DFT results

HoPt3 (Pm-3m) was studied in PBE0, where its volume equals 16.9 Å³/atom. Measurements on it find a volume of 16.71 Å³/atom (diffraction).

BiVO2(SeO3)2 (P2_1/c) was studied in PBE+U (remark: it relaxed far from the starting structure), where its volume equals 15.1 Å³/atom. As measured, it has a volume of 13.71 Å³/atom (293 K, diffraction).

Within BEEF-vdW, IrAs3 (Im-3) is found to have a volume of 20.1 Å³/atom. Measurements on it find a volume of 18.97 Å³/atom (diffraction).

trigonal Se (P3221) was studied in LDA, where its volume equals 23.0 Å³/atom. In the lab, it shows a volume of 27.26 Å³/atom (diffraction).

Within r2SCAN+D4, KBaB5O9 (P2_1/c) is found to have a volume of 12.3 Å³/atom. In experiments on KBaB5O9 (P21/c), the volume is 12.29 Å³/atom (296 K, diffraction).

Within PET-OMat (a learned potential that was trained on PBE), at its own relaxed structure and not DFT's, Th2S3 (Pnma) is found to have a volume of 23.3 Å³/atom. In the lab, Th2S3 (Pnma) shows a volume of 23.61 Å³/atom (diffraction).

NaAsSe2 (Pbca) was studied in revPBE, where its volume equals 30.7 Å³/atom. Experiment gives it a volume of 26.13 Å³/atom (diffraction).

Within GGA-PBEsol, La3LuSe6 (Pnnm) is found to have a volume of 26.2 Å³/atom. As measured, it has a volume of 26.68 Å³/atom (193 K, diffraction).

Within GGA-PBEsol, In4(P2S6)3 (P21/c) is found to have a volume of 22.7 Å³/atom. Experiment gives In4(P2S6)3 (P21/c) a volume of 22.39 Å³/atom (diffraction).

Within HSEsol, La10OSe14 (I4_1/acd) is found to have a volume of 26.0 Å³/atom. In experiments on La10OSe14 (I41/acd), the volume is 26.70 Å³/atom (293 K, diffraction).

Ni3B (Pnma) was studied in PET-OMat (a learned potential that was trained on PBE), at its own relaxed structure and not DFT's, where its volume equals 9.4 Å³/atom. In experiments on it, the volume is 9.48 Å³/atom (293 K, diffraction).

Within PBE+D3, SrBi2O6 (P-31m) is found to have a volume of 16.2 Å³/atom. As measured, it has a volume of 15.77 Å³/atom (diffraction).

CsBi4Te6 (C2/m) was studied in r²SCAN, where its volume equals 38.3 Å³/atom. In the lab, CsBi4Te6 (C2/m) shows a volume of 36.49 Å³/atom (293 K, diffraction).

Tb4GaSbS9 (Aea2) was studied in PBE+D3, where its volume equals 21.4 Å³/atom. When it is measured, the volume is 21.94 Å³/atom (293 K, diffraction).

Within HSEsol, UAl3 (Pm-3m) is found to have a volume of 19.4 Å³/atom. In the lab, UAl3 (Pm-3m) shows a volume of 19.23 Å³/atom (diffraction).

orthopyroxene MnGeO3 was studied in SCAN, where its volume equals 12.2 Å³/atom. Experiment gives MnGeO3 (Pbca) a volume of 12.07 Å³/atom (diffraction).

Within PBE+D3, stannite Cu2CoSnS4 (remark: D3 may have made this false) is found to have a volume of 18.9 Å³/atom. As measured, it has a volume of 19.63 Å³/atom (diffraction).

orthorhombic α-CuSCN was studied in PBE+D3, where its volume equals 15.9 Å³/atom. Experiment gives it a volume of 16.53 Å³/atom (diffraction).

Within rVV10, fluorite CdF2 (Fm-3m) is found to have a volume of 13.6 Å³/atom. Experiment gives CdF2 (Fm-3m) a volume of 13.03 Å³/atom (diffraction).

Within MS2, C15 YbAl2 is found to have a volume of 19.7 Å³/atom.

Within MS2, TlHgCl3 (Pnma) is found to have a volume of 28.8 Å³/atom.

Within GGA-PBEsol, monoclinic Al2Mo3O12 is found to have a volume of 15.4 Å³/atom.

marcasite-type OsP2 (Pnnm) was studied in revPBE, where its volume equals 15.1 Å³/atom. Measurements on it find a volume of 14.64 Å³/atom (diffraction).

rock-salt EuS was studied in optB86b-vdW, where its volume equals 24.2 Å³/atom. As measured, it has a volume of 26.58 Å³/atom (diffraction).